Calculated properties

compound; space group; case; measured; functional; bulk modulus [GPa]
tetragonal CaZn(CO3)2; I-42d, tetragonal; -; -; r²SCAN; 79
V2WReB4; Imm2; -; -; GGA-PBE; 316
orthorhombic ZrPtGa; Pnma, orthorhombic; -; -; GGA-PBE; 153
tetragonal Ac2ThO4Br2; I4/mmm, tetragonal; -; -; r²SCAN+rVV10; 64
tetragonal Si7C; I-42m, tetragonal; -; -; GGA-PBE; 108
tetragonal Ba2ZnO2Br2; I4/mmm, tetragonal; -; -; r²SCAN; 43
cubic KNa2Sb; Fm-3m, cubic; -; -; r²SCAN; 21
monoclinic Pt5P2; C2/c, monoclinic; -; -; GGA-PBE; 155
orthorhombic PdPtS2; Pmmm, orthorhombic; no spin; -; r²SCAN; 125
Ti2TcAu; Fm-3m; -; -; r²SCAN; 189
GdPa4N5; P4/nmm; -; -; r²SCAN; 218
trigonal Re3C; P-3m1, trigonal; -; -; r²SCAN; 412
hexagonal LuTiTaB6; P-6m2, hexagonal; -; -; r²SCAN; 251
Li3Y5W2B20; Cmmm; -; -; r²SCAN; 172
tetragonal YPd5Al2; I4/mmm, tetragonal; -; -; r²SCAN; 148
Zr3AlC2 MAX phase; P63/mmc; -; -; r²SCAN; 150
KCoP; P4/nmm; -; -; r²SCAN; 18
cubic Cr3Ge; Pm-3n, cubic; no spin; -; r²SCAN; 252
monoclinic NaBO2 (sodium metaborate); P21/c, monoclinic; -; -; r²SCAN; 55
W4Si8N16Se3; P1; -; -; r²SCAN+rVV10; 77
monoclinic AlAsO4 (aluminum arsenate); P2/c, monoclinic; -; AlAsO4 (trigonal, P3121): bulk modulus 36 GPa; GGA-PBE; 213
AlO(OH); Pmn21; -; bulk modulus 152 GPa (powder, static compression); r²SCAN; 172
orthorhombic BaCeO3 (barium cerate); Cmcm, orthorhombic; -; -; r²SCAN; 98
layered lithium chromium oxide; R-3m, rhombohedral; -; bulk modulus 161 GPa (powder, 300 K, synchrotron X-ray diffraction in a diamond anvil cell with neon); r²SCAN+rVV10; 142
Ta2PdSe; C2/m; -; -; r²SCAN; 175
hexagonal Ta2NiBe3; P63/mmc, hexagonal; -; -; r²SCAN; 186
hexagonal YPt2B; P6222, hexagonal; -; -; r²SCAN; 171
orthorhombic RbLi2AuSi4; Pmmn, orthorhombic; -; -; r²SCAN+rVV10; 33
EuNiAs; P63/mmc; -; -; r²SCAN; 83
tetragonal CmW4C4; I4/m, tetragonal; -; -; r²SCAN; 229
LiPtAl2; Fm-3m; -; -; r²SCAN; 137
hexagonal VNiB; P-62m, hexagonal; -; -; r²SCAN; 278